How well do first-principles methods describe C3H8NaO6P (P21/c)?

### Volume
| source | value | notes |
|---|---|---|
| r2SCAN+rVV10 | 9.11 Å³/atom | calculated |
| experiment | 9.50 Å³/atom | 150 K, diffraction |